When monoclinic Na2BiSbSe4 (P21/c) is calculated with r2SCAN, the decomposition energy ΔEd (compound minus competing phases) is 16 meV per atom.

We ran Boltzmann equation in the hybrid HSE06 on M-LiTa3O8 and found that its relative coherence contribution to the lattice thermal conductivity at 300 K (BTE, HSE06) is 19.92 %, its max/min LTC anisotropy at 300 K (DFT-HSE06 + BTE) is 1.37, its smallest eigenvalue of the HSE06 κl tensor at 300 K is 2.40 W m⁻¹ K⁻¹, its mean relative phonon linewidth at 300 K (BTE, HSE06) is 4.16 % and its average lattice thermal conductivity at 300 K from the Boltzmann transport equation (HSE06) is 2.76 W m⁻¹ K⁻¹.

When monoclinic CuGeAsTe (P21/c) is calculated with r²SCAN+rVV10, from the optical spectrum, the free-carrier plasma frequency ωp is 3.83 eV.

We ran r²SCAN+rVV10 on tetragonal MgSnGe2Se4 (P-4m2) and found that its enthalpy of formation is -0.51 eV/atom.

When the (110) surface plane of fischesserite (Ag3AuSe2) is calculated with r2SCAN, the surface energy γ is 0.39 J/m².

We ran r²SCAN+U on KFe(SeO3)2 (P-3m1) and found that its energy of the lowest non-ferromagnetic order relative to the ferromagnetic state is -20 meV per magnetic atom.

We ran r²SCAN+U on tetragonal WBO4 (I41/amd) and found that its enthalpy of formation is -2.31 eV/atom.

We ran Boltzmann equation in PET-MAD, on a structure that the potential relaxed and DFT didn't on delafossite copper(I) aluminate (R-3m) (temperature: 300, grain: 20) and found that its mean phonon thermal conductivity κph at 300 K from the Peierls-Boltzmann equation with a learned interatomic potential is 61.91 W m⁻¹ K⁻¹, its largest eigenvalue of the κl tensor at 300 K (MLIP + BTE) is 81.72 W m⁻¹ K⁻¹, its min. principal κL (300 K, BTE, MLIP) is 52.00 W m⁻¹ K⁻¹, its max/min LTC anisotropy at 300 K (MLIP-BTE) is 1.57, its Tr(κL)/3 of the isotope-pure crystal at 300 K from the phonon Boltzmann equation with an ML interatomic potential is 63.15 W m⁻¹ K⁻¹ and its mean relative phonon linewidth at 300 K (BTE, machine-learning potential) is 1.03 %. Experimentally, it has a thermal conductivity of 3.5 W/(m K) (delafossite, 298 K, bulk material).

When rhombohedral KBa3Ce3PaAs8 (R-3m) (temperature: 600, bands: hse06, carriers: holes, doping: 19) is calculated with AMSET without the carriers' screening of phonons (r²SCAN's bands fitted to HSE06's, with spin-orbit coupling), the hole mobility at 600 K (AMSET) is 4 cm² V⁻¹ s⁻¹, the AMSET hole mobility along the second-best axis at 600 K is 4 cm² V⁻¹ s⁻¹, the POP share of the total hole scattering rate at 600 K (pure crystal) is 96 %, the Fröhlich scattering rate for holes in the pristine material at 600 K is 185.9 per ps, the AMSET carrier mobility at a p-type doping level of 10¹⁹ cm⁻³ and T = 600 K is 4 cm² V⁻¹ s⁻¹ and the p-type conductivity at p = 10¹⁹ cm⁻³ and 600 K (AMSET) is 6 S/cm.

We ran HSE06 with spin-orbit coupling on rhombohedral PbPoO3 (R3c) and found that its ΔE_valley (VBM, HSE06) is 0.000 meV, its relative weight of the Rashba component in the HSE06 conduction-band-edge spin texture is 0.00 % and its Rashba contribution to the spin texture at the valence band edge (HSE06) is 0.00 %.

We ran r²SCAN+rVV10 on the (01-18) surface of CaGe2As2 (R-3m) and found that its work function Φ is 3.95 eV.

When triclinic KNaSb2Se4 (P1) is calculated with r²SCAN+rVV10, the K0 is 17 GPa.

We ran r2SCAN on ScGa7N8 (Cm) and found that its enthalpy of formation is -0.77 eV/atom.

We ran r²SCAN+U on monoclinic copper tantalum oxide Cu2Ta4O11 (C2/c) and found that its enthalpy of formation is -2.71 eV/atom.

When rhombohedral Sb2TeSe2 (R-3m) is calculated with r²SCAN+rVV10, the enthalpy of formation is -0.19 eV/atom.

When tetragonal ZnGe5As2 (P-4m2) is calculated with r²SCANh, the net spin moment is 0.00 Bohr magnetons per atom.

We ran r2SCAN on tetragonal beryllium selenate (BeSeO4) (I-4) and found that its average volume per atom is 12.9 Å^3/atom.

When tetragonal beryllium nickel oxide Be2NiO3 (P-4m2) is calculated with Boltzmann equation in r²SCAN, the r2SCAN BTE coherent share of κ_lat at 300 K is 0.20 %, the anisotropy factor κ_lat(max)/κ_lat(min) at T = 300 K from the BTE with the r2SCAN meta-GGA is 3.31, the minimum principal component of κph(300 K) from the BTE at the r²SCAN level is 41.37 W m⁻¹ K⁻¹, the mean relative spectral width of the phonon modes at 300 K from Boltzmann transport theory at the r²SCAN level is 0.23 % and the directionally averaged lattice contribution to the thermal conductivity at 300 K (DFT, r2SCAN) is 105.0 W m⁻¹ K⁻¹.

We ran HSE06 on monoclinic LiAgCdSnSe2S2 (C2) and found that its calculated Eg is 1.99 eV.

When monoclinic molybdic oxide (MoO3) (Pc) is calculated with r²SCAN+U, the calculated Eg is 2.47 eV. Experimentally, MoO3 (Pnma) has a band gap of 2.8 eV (powder, diffuse reflectance).

When monoclinic Se11S (P2) is calculated with r²SCAN+rVV10, the average volume per atom is 26.7 Å^3/atom.

When monoclinic B2P2O7F2 (C2) is calculated with r2SCAN, the K0 is 30 GPa.

When Rb3KLi2Fe2F12 (P4/nmm) is calculated with r2SCAN, the ρ_calc is 3.99 g/cc, the decomposition energy ΔEd (compound minus competing phases) is 2 meV per atom and the cohesion energy is 4.28 eV/atom.

When tetragonal Mg3InGaSn3Sb8 (112) (P-4) is calculated with r2SCAN, the surface energy γ is 0.52 J/m².

We ran r²SCAN+rVV10 on orthorhombic Nd2CuSbSe5 (Pnma) and found that its lowest optical phonon frequency is 30 1/cm and its highest optical phonon frequency for q → 0 including the nonanalytic term is 247 1/cm.

When In2GaN3 (Cmc21) is calculated with r²SCAN+rVV10, the ρ_calc is 6.79 g/cc, the decomposition energy ΔEd (compound minus competing phases) is 12 meV per atom and the cohesion energy is 4.11 eV/atom.

We ran r²SCAN+rVV10 on rhombohedral yttrium indium nitride YInN2 (R-3m) and found that its calculated Eg is 2.14 eV.

We ran r2SCAN on hexagonal Zr4Mo4GeSiC6 (P-6m2) and found that its average volume per atom is 12.9 Å^3/atom.

We ran Boltzmann equation in r²SCAN on CaHf(BO3)2 (R-3) and found that its r2SCAN BTE coherent share of κ_lat at 300 K is 3.53 %, its anisotropy factor κ_lat(max)/κ_lat(min) at T = 300 K from the BTE with the r2SCAN meta-GGA is 1.66, its minimum principal component of κph(300 K) from the BTE at the r²SCAN level is 4.69 W m⁻¹ K⁻¹, its mean relative spectral width of the phonon modes at 300 K from Boltzmann transport theory at the r²SCAN level is 1.60 % and its directionally averaged lattice contribution to the thermal conductivity at 300 K (DFT, r2SCAN) is 6.74 W m⁻¹ K⁻¹.

We ran r2SCAN on tetragonal barium lanthanum oxide Ba4LaO4 (001) (I4/m) and found that its surface energy γ is 0.29 J/m².

When rhombohedral cesium mercury zinc phosphide Cs28HgZn7P14 (R-3) (temperature: 300) is calculated with r2SCAN, the r2SCAN Boltzmann-transport lattice thermal conductivity κl along the best-conducting direction at 300 K is 0.30 W m⁻¹ K⁻¹, the directionally averaged lattice thermal conductivity κl at 300 K for a monoisotopic composition (Peierls–Boltzmann equation, r2SCAN) is 0.30 W m⁻¹ K⁻¹, the relative weight of four-phonon processes in the scattering of heat-conducting phonons at 300 K (r2SCAN Boltzmann transport) is 14.9 %, the Λ at κ_cum/κL = 0.5 (r2SCAN phonon BTE, 300 K) is 13.4 nm, the lattice thermal conductivity κa at 300 K from r2SCAN BTE calculations is 0.30 W m⁻¹ K⁻¹ and the r2SCAN lattice thermal conductivity κL in the b direction at 300 K from the phonon Boltzmann equation is 0.30 W m⁻¹ K⁻¹.

When scheelite-type strontium molybdate(VI) is calculated with r2SCAN, the modulus of rigidity is 36 GPa and the Young's modulus is 92 GPa. When SrMoO4 (I41/a) is measured, the shear modulus is 33 GPa and the Young's modulus is 87 GPa.